Simulation summary

With DFT (PBEsol), we obtain for tetragonal Mg3Na2P2S (#123) (biaxially strained by -2.4% in the (001) plane) (remark: without LO-TO splitting) a highest-frequency Γ mode without LO–TO splitting of 384 cm-1.
Calculations on CdMg3Sn2O8 (Imm2) with MACE-MPA-0 (machine-learned potential) yield a B0 of 128 GPa.
With DFT-LDA, we obtain for monoclinic ordered SnS0.5Se0.25Te0.25 (#6) (biaxially strained by -1% in the (001) plane) an average volume per atom of 25.5 A^3/atom.
Calculations on tetragonal Ca4In2Mn2O11 (#123) with DFT (PBE) (remark: not the ground state) yield an average volume per atom of 12.6 A^3/atom.
Calculations on monoclinic ordered Sn0.25Ge0.5Si0.25O2 (#12) (uniaxially strained by +1% along [001], zero transverse strain) with DFT (PBEsol) yield a hole conductivity effective mass (directional harmonic mean) of 1.372 m0, a strain-induced change in total energy of 0.743 meV atom⁻¹ and a uniaxial tensile stress (negative in compression) of 3.064 GPa.
With r2SCAN+rVV10, we obtain for trigonal PtNiAl (#156) (remark: doubtful: it includes the strain energy of another functional's geometry) a ΔEf of -0.43 eV per atom.
Calculations on SnSSe (R3m) with PBE+D3(BJ) yield a density of states within about 0.2 eV of the Fermi energy of 0.324 states/eV per atom and a mean Fermi velocity ⟨vF⟩ of 5.602 10⁵ m/s.
With MACE-MPA-0 (machine-learned potential), we obtain for rhombohedral ordered Sc0.8Al0.2N (#166) an arithmetic mean of the Voigt and Reuss shear moduli of 150.7 GPa, a VRH-averaged elastic modulus E of 364.4 GPa, a second-order elastic constant C11 of 423.9 GPa, a second-order elastic constant C12 of 117.3 GPa, a second-order elastic constant C13 of 84.62 GPa and a second-order elastic constant C33 of 457.6 GPa.
Calculations on TaW2ReS8 (P-6m2) with TPSS yield a density of states within about 0.4 eV of the Fermi energy of 0.348 states/eV per atom, a spin polarisation near the Fermi level of 16.97 % and a highest spin magnetic moment among all atomic sites of 0.404 Bohr magnetons.
Calculations on SnPSe3 (P21/c) (-3% uniaxial strain along [100]) with DFT (PBE) (remark: doubtful) yield a hole conductivity effective mass (directional harmonic mean) of 0.864 m0.
Calculations on monoclinic Cd4GeS6 (#9) with PET-OMat-S+D3(BJ) (machine-learned potential) yield a ΔEf of -0.63 eV per atom.
Calculations on α-Ge3N4 with HSE06@PBE yield a calculated electronic band gap of 3.72 eV.
Calculations on hexagonal PdNi (#187) (ferromagnetic) with DFT (PBE) yield an average volume per atom of 13.4 A^3/atom.
Calculations on trigonal WV3As4 (#164) with PET-MAD-S 1.6 (machine-learned potential) yield a frequency of the lowest Γ-point optical mode (negative values denote imaginary frequencies) of 91.82 cm-1.
Calculations on AlGa2N3 (I-4m2) with DFT (r2SCAN) yield a calculated electronic band gap of 3.08 eV. When AlGa2N3 (alloy, P63mc) is measured, the band gap is 4.09 eV (film, photoluminescence peak).
With DFT (PBE), we obtain for VTaSe4 (P-6m2) a density of states within about 0.2 eV of the Fermi energy of 0.527 states/eV per atom, a spin polarisation near the Fermi level of -9.78 % and a highest spin magnetic moment among all atomic sites of 1.275 Bohr magnetons.
Calculations on InBN2 (P-6m2) with rev-vdW-DF2 (remark: without LO-TO splitting) yield a highest-frequency Γ mode without LO–TO splitting of 889 cm-1.
Calculations on hexagonal Ni2In (P63/mmc) (at 2.5 GPa) with DFT (PBE) yield an average volume per atom of 13.8 A^3/atom. As measured, Ni2In (P63/mmc) at ambient pressure has a volume of 12.97 Å³/atom (diffraction).
With PET-OMat-S (machine-learned potential), we obtain for monoclinic YSc3AlN5 (#8) a ΔEf of -1.67 eV per atom.
Calculations on tetragonal Ca2ZrRuO6 (#123) with DFT (r2SCAN) yield a density of states within about 0.2 eV of the Fermi energy of 0.203 states/eV per atom, a spin polarisation near the Fermi level of -89.68 % and a highest spin magnetic moment among all atomic sites of 1.518 Bohr magnetons.
Calculations on monoclinic La2LuYO6 (#6) with HSE03 yield a calculated lowest direct bandgap of 5.404 eV.
Calculations on trigonal PbSi3C4 (#156) (+0.75% strain applied along the [11-20] axis) with AM05 (remark: doubtful: the gap is so narrow that the bands may be crossed or inverted) yield a calculated electronic band gap of 0.12 eV.
With DFT (PBEsol), we obtain for a sheet of BiInSeTe2 a mean nearest-neighbor separation of 2.936 Å, a vertical height h between the lowest and highest atoms of 6.884 Å, an a of 4.192 Å and a mean Bi-site bond distance (CN = 6) of 3.034 Å.
With DFT (PBE), we obtain for trigonal MgCdZnO3 (#156) (-0.75% strain applied along the [1-100] axis) a calculated lowest direct bandgap of 0.996 eV.
With PBE+D3(BJ), we obtain for trigonal Sn3SSe5 (#156) an electron band mass of 0.28 m0.
Calculations on orthorhombic Mg3SeTe2 (#71) with PET-OMat-S (machine-learned potential) (remark: without LO-TO splitting) yield a highest-frequency Γ mode without LO–TO splitting of 220 cm-1.
With r2SCAN+D3(BJ), we obtain for trigonal ordered GaTe0.5Se0.5 (#156) (biaxially strained by -0.8% in the (0001) plane) an out-of-plane strain ε⊥ for the (0001) orientation of 0.464 %.
With DFT (r2SCAN), we obtain for rhombohedral Ti2RuFeO6 (#146) a calculated lowest direct bandgap of 0.848 eV.
With PBE+D3(BJ), we obtain for trigonal ordered W0.5Mo0.5TaS4 (#156) a calculated electronic band gap of 0.00 eV.
With MACE-MPA-0+D3(BJ) (machine-learned potential), we obtain for monoclinic HfPtSe4 (#10) (+0.5% strain applied along the [001] axis) an average volume per atom of 22.8 A^3/atom.
Calculations on cubic ordered AlSb0.75As0.25 (#215) with DFT-LDA yield an average volume per atom of 26.8 A^3/atom.
Calculations on TbNi4Si (Cmmm) with DFT (PBE) yield a density of states within about 0.2 eV of the Fermi energy of 1.403 states/eV per atom, a spin polarisation near the Fermi level of -56.83 % and a highest spin magnetic moment among all atomic sites of 5.796 Bohr magnetons.